First-principles data

PET-OMat-S (machine-learned potential) gives ZrCoAs (F-43m) a frequency of the lowest Γ-point optical mode (negative values denote imaginary frequencies) of 210.0 cm-1.

GGA-PBEsol predicts that orthorhombic Ti$_{3}$Sn (uniaxial strain ε = +1% along [010]) has a density of electronic states g(E) within roughly 0.2 eV on either side of the Fermi level of 0.921 states/eV per atom, a strain energy of 0.443 meV/atom and a uniaxial stress (tension positive) of 1.400 GPa.

r²SCAN gives Th$_{3}$Tl$_{5}$ (Cmcm) (ε$_{biax}$ = +1% in the (001) plane) a density of electronic states g(E) within roughly 0.4 eV on either side of the Fermi level of 0.555 states/eV per atom, a strain energy of 2.144 meV/atom and a mean in-plane normal stress in the tension-positive convention of 1.199 GPa.

LDA gives TaMo$_{3}$S$_{5}$Se$_{3}$ (P3m1) ((0001) in-plane biaxial strain of +3%, no out-of-plane cell relaxation) a magnetic moment of 0.0 Bohr magnetons per atom.

PBEsol+D3(BJ)-ATM gives magnesium bromide (MgBr$_{2}$) (P4$_{2}$/mnm) a volume per atom of 25 Å³/atom.

GGA-PBE gives Fe$_{2}$CoNi (P4/mmm) ((001) in-plane biaxial strain of +1%, no out-of-plane cell relaxation) a density of electronic states g(E) within roughly 0.2 eV on either side of the Fermi level of 1.207 states/eV per atom, a near-E$_{F}$ spin polarization of -72.79 %, a maximum spin magnetic moment on a single atom of 2.850 μB, a strain energy of 2.152 meV/atom and a mean in-plane normal stress in the tension-positive convention of 3.705 GPa.

vdW-DF-cx predicts that Ga$_{2}$AlN$_{3}$ (I$\bar{4}$m2) has a volume per atom of 11 Å³/atom.

GGA-PBE predicts that manganese mononitride (MnN) (I$\bar{4}$m2) (ε$_{biax}$ = +1.5% in the (001) plane) has a density of electronic states g(E) within roughly 0.4 eV on either side of the Fermi level of 0.868 states/eV per atom, a maximum spin magnetic moment on a single atom of 1.668 μB, a strain energy of 1.882 meV/atom and a mean in-plane normal stress in the tension-positive convention of 2.310 GPa. When unstrained MnN (theta-MnN, tetragonally distorted NaCl type, I4/mmm) is measured, the ordered moment is 3.3 μB (for Mn, 300 K, neutron powder diffraction).